DFT results

Formula & Space group & Case & Functional & Remark & Result & measured \\
\hline
Zr2Ti2BiSb & I4mm & - & PBEsol & - & elastic tensor component C$_{33}$ 193.8 GPa; elastic tensor component C$_{44}$ 27.77 GPa; Poisson's ratio (Hill) 0.340; polycrystalline longitudinal elastic wave velocity v$_{l}$ 4.646 km s⁻¹; isotropic aggregate V$_{S}$ 2.288 km s⁻¹; elastic Debye temperature θ$_{D}$ 279.2 K & - \\
rhombohedral Y$_{2}$ScAlO$_{6}$ & R$\bar{3}$ & - & r²SCAN & - & E$_{f}$ -3.7 eV/atom & - \\
cubic NiFe & Pm$\bar{3}$m & - & EAM (force field) & without LO-TO splitting & highest optical phonon frequency at Γ 265 cm⁻¹ & - \\
orthorhombic Li$_{2}$HgGeS$_{2}$Se$_{2}$ & Fmm2 & +2% biaxial strain in the (001) plane & LDA & doubtful & m$_{h}$* (harmonic average over directions) 0.508 m_0 & - \\
hexagonal In$_{2}$SnC & P6$_{3}$/mmc & - & MACE-MPA-0 (machine-learned potential) & - & mean atomic volume 21 Å^3/atom & - \\
orthorhombic CoNi$_{7}$B$_{4}$ & Cmm2 & - & PET-OMat-S (machine-learned potential) & - & Voigt–Reuss–Hill shear modulus 97.24 GPa; VRH Young's modulus 258.8 GPa; Poisson's ratio (Hill) 0.331; polycrystalline longitudinal elastic wave velocity v$_{l}$ 6.866 km s⁻¹; isotropic aggregate V$_{S}$ 3.454 km s⁻¹; elastic Debye temperature θ$_{D}$ 560.5 K & - \\
orthorhombic CoRh & Pnma & on the lattice of CoNi & PBEsol+DMFT & - & largest lasting magnetic moment of any d shell in the paramagnetic regime 0.471 μ_B; largest equal-time local magnetic moment of any d shell 1.543 μ_B; quasiparticle mass enhancement 1/Z 1.570 & - \\
Mn2AlB2 MAB phase & Cmmm & - & LDA & - & magnetic moment per atom 0.1 Bohr magnetons per atom & - \\
tetragonal Fe$_{2}$CoNi & I4/mmm & - & WC & - & magnetic moment per atom 1.7 Bohr magnetons per atom & - \\
CdCN2 & R-3m & - & HSE03 & - & theoretical bandgap energy 3.4 eV & - \\
ilmenite-type MgGeO$_{3}$ & - & - & PET-OMAD-S (machine-learned potential) & - & mean atomic volume 10 Å^3/atom & volume = 9.67 Å³/atom (diffraction) \\
orthorhombic ScHSSe & Cmc2$_{1}$ & - & HSEsol & doubtful: the result may have an error that comes from the set-up or the analysis & lowest photon energy hν with α ≥ 10 μm⁻¹ 2.998 eV; reflectivity at 589 nm 19.15 %; refractive index n (λ = 589 nm) 2.556; k at 589 nm 0.000; refractive index n (λ = 193 nm) 1.732; k at 193 nm 1.321 & - \\
hexagonal MoFe$_{5}$ & P$\bar{6}$2m & - & PBEsol & - & magnetic moment per atom 0.2 Bohr magnetons per atom & - \\
tetragonal Ni$_{9}$AuSn$_{2}$ & P4/mmm & - & r²SCAN+SOC & - & D(E) averaged from about 0.4 eV below to about 0.4 eV above E$_{F}$ 0.936 states/eV per atom; maximum local spin moment 0.637 μ_B; largest orbital moment magnitude on any atom 0.036 μ_B & - \\
monoclinic Ga$_{4}$In$_{4}$As$_{6}$BiSb & Pm & - & PET-OMAD-S (machine-learned potential) & without LO-TO splitting & highest optical phonon frequency at Γ 237 cm⁻¹ & - \\
tetragonal NiMo$_{8}$ & I4/mmm & - & r²SCAN & - & D$_{calc}$ 10.05 g/cm³; nearest-neighbor distance averaged over all atoms 2.677 Å; a-axis lattice constant 9.291 Å; c-axis lattice parameter 3.161 Å; average of the 8 shortest interatomic distances from the Ni site 2.681 Å & - \\